Calculated properties

Task: estimate the revTPSS result for K2TaNbS6 [P4/mmm].
Answer: density of states N(E) averaged over approximately EF ± 0.2 eV 0.326 states/eV per atom

Task: estimate the DFT (LDA) result for B2NP [R3m] (ε_biax = -2.4% in the (0001) plane).
Answer: lattice parameter along the a axis 2.807 Å, unit-cell edge length c 14.45 Å, theoretical density 3.367 g/cm^3, average nearest-neighbor distance 1.656 Å, smallest first-neighbour distance of boron 1.561 Å and first-shell B bond distance (max.) 1.959 Å

Task: estimate the GFN1-xTB (tight binding) result for TiS [P-6m2].
Answer: density of states N(E) averaged over approximately EF ± 0.2 eV 2.015 states/eV per atom and average electron speed at the Fermi level 0.614 10⁵ m/s

Task: estimate the PBE+D3(BJ) result for ZrPtSe4 [P2/c] (ε_biax = -1% in the (100) plane).
Answer: E_strained − E_unstrained 1.531 meV atom⁻¹ and mean in-plane stress σ∥ (positive = tensile) -1.099 GPa

Q: What does DFT (PBE) give for ordered Sn1.5Ge1.5As4 [R3] (-3% uniaxial deformation along [0001])?
A: The average volume per atom is 26 Å³ per atom.

Q: What does GW (G0W0 from PBEsol) give for CsRbO [F-43m]?
A: The calculated band gap is 2.7 eV.

Task: estimate the rev-vdW-DF2 result for Si4C3Ge [P3m1].
Answer: density of states N(E) averaged over approximately EF ± 0.2 eV 0.222 states/eV per atom

Q: What does revPBE give for BaSrHfTiO6 [F-43m]?
A: The effective mass of electrons is 0.69 m₀.

Q: What does DFT (PBEsol) give for SnWO5 [Pmc21]?
A: The formation enthalpy is -1.7 eV per atom.

Task: estimate the DFT (PBEsol) result for lithium hydroxide [R3m] (-4.5% uniaxial deformation along [0001]) (remark: without LO-TO splitting).
Answer: top zone-centre optical mode 3558 cm-1
Experimentally, unstrained LiOH (P4/nmm) has a highest zone-centre phonon of 3678 cm⁻¹ (powder, infrared absorption).

Task: estimate the PBEsol+D3(BJ) result for Ga2Al2AsP3 [Fmm2] (+2% uniaxial deformation along [010]).
Answer: hole eff. mass (directional harmonic avg.) 0.246 m₀

Q: What does DFT (PBE) give for ordered TiSi0.5Ge1.5 [C2]?
A: The calculated band gap is 0.0 eV.

Task: estimate the SevenNet-0 (machine-learned potential) result for Ti4V2CN [P-3m1].
Answer: formation enthalpy -0.6 eV per atom

Task: estimate the rev-vdW-DF2 result for Bi2STe2 [Cm].
Answer: average volume per atom 32 Å³ per atom
Measurements on Bi2STe2 (R-3m) find a volume of 32.29 Å³/atom (diffraction).

Task: estimate the PBE+U result for MgNi11O16 [C222].
Answer: net magnetic moment μ 0.5 μB per atom

Q: What does r²SCAN+D3(BJ) give for Ga2NbSbO8 [Cm] (on the lattice of Al2NbSbO8) (remark: doubtful)?
A: The hole eff. mass (directional harmonic avg.) is 5.989 m₀.

Task: estimate the DFT (PBEsol) result for TaW6N7 [R-3].
Answer: formation enthalpy -0.2 eV per atom

Task: estimate the PBE0@PBE result for ordered Ta1.5Nb0.5O5 [Pm] (ε_biax = -2.4% in the (001) plane).
Answer: calculated band gap 4.7 eV

Q: What does PET-OMat-S (machine-learned potential) give for Mg3CdSe2Te2 [Pmmm]?
A: The average volume per atom is 25 Å³ per atom.

Q: What does DFT (PBEsol) give for TaCo2 [I4/mmm] (under an applied pressure of 9 GPa)?
A: The theoretical density is 13.51 g/cm^3, the average nearest-neighbor distance is 2.523 Å and the avg. NN distance at the Co site (12 neighbors) is 2.632 Å.
Experimentally, TaCo2 (α, MgZn2 type, P63/mmc) at ambient pressure has a density of 12.73 g/cm³ (X-ray density, X-ray diffraction).

Task: estimate the DFT (PBEsol) result for Fe3Ni2 [P4/mmm].
Answer: average volume per atom 11 Å³ per atom

Q: What does PET-OMat-S (machine-learned potential) give for KZn2BO3Cl2 [R32] (ε_biax = +1.6% in the (0001) plane)?
A: The E_strained − E_unstrained is 3.343 meV atom⁻¹ and the mean in-plane stress σ∥ (positive = tensile) is 1.566 GPa.

Task: estimate the DFT (PBE) result for HfTiO4 [Pc] (remark: doubtful: it includes the strain energy of another functional's geometry).
Answer: formation enthalpy -3.3 eV per atom
When HfTiO4 (orthorhombic alpha-PbO2 type, disordered, Pbcn) is measured, the formation enthalpy is -2034 kJ/mol (powder, 298 K, oxide-melt solution calorimetry with tabulated oxide enthalpies).

Q: What does DFT (PBEsol) give for ordered Hf0.25Ti0.75Si [Pm]?
A: The density of states N(E) averaged over approximately EF ± 0.4 eV is 0.363 states/eV per atom.